1. Ni3Sn4 [C2/m]: DFT (PBEsol) formation energy -0.30 eV/atom; vs experimental value: formation enthalpy = -168 kJ/mol
2. Pb5Se4Te [C2/m]: optB86b-vdW (remark: doubtful: it includes the strain energy of another functional's geometry) formation energy -0.54 eV/atom
3. HfTaZr2Fe8 [P3m1]: RPBE (remark: doubtful: it includes the strain energy of another functional's geometry) formation energy -0.19 eV/atom
4. WS3 [P4/ncc], sheet, 1 layer: r2SCAN+D3(BJ) (remark: doubtful) formation energy -0.36 eV/atom
5. Sn2GeSi3N8 [Pm]: MACE-MPA-0 (machine-learned potential) formation energy -0.42 eV/atom
6. Ti2SiGe [P2/m]: DFT (r2SCAN) (remark: doubtful: it includes the strain energy of another functional's geometry) formation energy -0.50 eV/atom
7. Mg2CdHg3S6 [Cm]: DFT (r2SCAN) formation energy -0.80 eV/atom
8. Sc2GaN3 [Cmc2_1]: DFT (PBE) (remark: doubtful: it includes the strain energy of another functional's geometry) formation energy -1.26 eV/atom
9. Fe2GeSi [P2_1]: DFT (PBEsol) formation energy -0.38 eV/atom
10. SnSiO4 [C2]: DFT (PBEsol) formation energy -2.10 eV/atom
11. β-zirconium monosilicide [Cmcm]: DFT-LDA (remark: doubtful: it includes the strain energy of another functional's geometry) formation energy -1.01 eV/atom; vs experimental value: ZrSi (FeB type, Pnma): formation enthalpy = -0.802 eV/atom (298 K)
12. SnGeS2Se2 [C2/m]: r2SCAN+D3(BJ) formation energy -0.34 eV/atom
13. dirubidium oxide [R-3m]: DFT (PBE) formation energy -0.90 eV/atom; vs experimental value: Rb2O (Fm-3m): formation enthalpy = -78.9 kcal/mol (marked doubtful in source)
14. MgZnSnO4 [Imma]: DFT (PBE) formation energy -1.84 eV/atom
15. BaSiN2 [Cmce]: MS2 (remark: doubtful: it includes the strain energy of another functional's geometry) formation energy -1.23 eV/atom
16. SrCaSbI [P4/mmm]: PET-MAD-S 1.6+D3(BJ) (machine-learned potential) formation energy -1.54 eV/atom
17. Na3AsSe3 [P2_13]: DFT (PBE) (remark: doubtful: it includes the strain energy of another functional's geometry) formation energy -0.79 eV/atom
18. LaYTa2O8 [C2]: DFT (PBEsol) formation energy -3.29 eV/atom
19. Ag3CuAu2In2 [Pmm2]: optB88-vdW formation energy 0.07 eV/atom
20. MgLu [P-6m2]: DFT (PBE) (remark: doubtful: it includes the strain energy of another functional's geometry) formation energy 0.10 eV/atom
21. AuInSn2 [P-6m2]: WC (remark: doubtful: it includes the strain energy of another functional's geometry) formation energy -0.04 eV/atom
22. FeCoSi2 [P2_1]: PET-OMat-S (machine-learned potential) formation energy -0.56 eV/atom
23. HfSi2N4 [Cc]: DFT (PBEsol) (remark: doubtful: it includes the strain energy of another functional's geometry) formation energy -1.27 eV/atom
24. W2MoC3 [Cm]: DFT (PBE) (remark: doubtful: it includes the strain energy of another functional's geometry) formation energy -0.21 eV/atom